[r2SCAN+rVV10] Li₂Mn(OH)₆ (#147): enthalpy of formation = -1.53 eV atom⁻¹
[DFT (PBE)] rhodium telluride (Rh₂Te) (#62): average volume per atom = 17.2 Å^3/atom
[DFT (r2SCAN)] NaFe2As2 (Pm): highest magnetic moment on any atom = 2.85 μB, saturation magnetisation μ_0M_s = 0.00 T, absolute value of the spin polarization at E_F = 0.0 %, energy of the lowest non-ferromagnetic order relative to the ferromagnetic state = -291 meV per magnetic atom
[DFT (PBE)] PrNi3Ge2 (P6/mmm) (remark: 4f moments left out): magnetic moment per atom = 0.00 μB/atom
[r2SCAN+rVV10] silver scandium selenide (AgScSe₂) (#166): modulus of rigidity = 20 GPa, modulus of elasticity = 55 GPa
[r2SCAN+rVV10] Cs2TiS4 (Cmcm): magnetic moment per atom = 0.00 μB/atom
[DFT (r2SCAN)] CaO₄H₄(O₂) (#2): average volume per atom = 9.2 Å^3/atom
[r2SCAN+U] magnesium cadmium iron oxide (MgCdFeO₄) (#15): magnetic moment per atom = 0.00 μB/atom
[r2SCAN+rVV10] zirconium tin antimonide (Zr₅SnSb₃) (#63): enthalpy of formation = -0.79 eV atom⁻¹
[HSEsol] magnesium hafnium oxide (Mg₃Hf₂O₇) (#2): average volume per atom = 12.5 Å^3/atom
[DFT (PBE)] tantalum manganese silicide (TaMnSi) (#189): compression modulus = 205 GPa
[DFT (r2SCAN)] Co₂NiRh intermetallic (#82): calculated density = 9.94 g/cm3, cohesive energy = 4.86 eV atom⁻¹, DOS at E_F = 0.919 per eV per atom
[hybrid DFT (HSE06)] HfSnO4 (P-4m2): calculated energy band gap = 3.50 eV
[DFT (PBE)] TaOs₂Zn intermetallic (#225): enthalpy of formation = -0.12 eV atom⁻¹
[DFT (r2SCAN)] TcO(SO₄)·H₂O (#12): average volume per atom = 11.8 Å^3/atom
[DFT (r2SCAN)] manganese nickel antimonide (Mn₂Ni₃Sb₂) (#224): magnetic moment per atom = 1.19 μB/atom
[DFT (r2SCAN)] SrBC2Br (P21): magnetic moment per atom = 0.00 μB/atom
[r2SCAN+U] BaFeO3 (Cm): average volume per atom = 13.4 Å^3/atom; vs measured: BaFeO3 (R3m): volume = 13.08 Å³/atom (293 K, diffraction)
[DFT (r2SCAN)] ErMo2Ga4 (I4/mmm): calculated density = 9.12 g/cm3, energy relative to competing phases = 11 meV per atom, DOS at E_F = 0.46 per eV per atom
[DFT (PBE)] RbBSe3 (Cc): calculated density = 3.82 g/cm3, energy relative to competing phases = 7 meV per atom, cohesive energy = 3.53 eV atom⁻¹
[hybrid DFT (HSE06)] Lu₄Zr₂O₇N₂ (#12): calculated energy band gap = 4.04 eV
[DFT (r2SCAN)] iron cobalt aluminum arsenide (Fe₂Co₄AlAs) (#123): highest magnetic moment on any atom = 3.13 μB, saturation magnetisation μ_0M_s = 1.50 T, absolute value of the spin polarization at E_F = 100 %, energy of the lowest non-ferromagnetic order relative to the ferromagnetic state = 247 meV per magnetic atom
[r2SCAN+D4] CH3SeCl3 (P-1): magnetic moment per atom = 0.00 μB/atom
[DFT (r2SCAN)] Eu(OH)₂I (#11): calculated density = 5.65 g/cm3, energy relative to competing phases = -31 meV per atom, cohesive energy = 4.09 eV atom⁻¹, DOS at E_F = 0.80 per eV per atom
[r2SCAN+rVV10] Tl2BiInO4 (C2/c): enthalpy of formation = -1.25 eV atom⁻¹
[DFT (PBE)] MgTi₂Rh₅Pd₄ intermetallic (#25), compare: mixture: volume per atom (PBE) = 14.78 Å^3/atom, formation energy (DFT-PBE) = -0.560 eV atom⁻¹
[r2SCAN+rVV10] iron iodate (Fe(IO₃)₃) (#173): magnetic moment per atom = 0.00 μB/atom
[r2SCAN+U] rubidium thallium manganese fluoride (RbTlMnF₅) (#47): average volume per atom = 18.8 Å^3/atom
[DFT (r2SCAN)] lanthanum scandium selenide (LaScSe₃) (#62): enthalpy of formation = -2.15 eV atom⁻¹
[DFT (PBE)] lithium tin sulfide (LiSnS₂) (#166): calculated density = 3.98 g/cm3, energy relative to competing phases = 81 meV per atom, cohesive energy = 3.45 eV atom⁻¹, DOS at E_F = 0.37 per eV per atom
[DFT (r2SCAN)] barium strontium tantalum oxide (Ba₃SrTa₂O₉) (#150): enthalpy of formation = -3.20 eV atom⁻¹
[DFT (r2SCAN)] Ni8Os6Be15 (Fm-3m): magnetic moment per atom = 0.00 μB/atom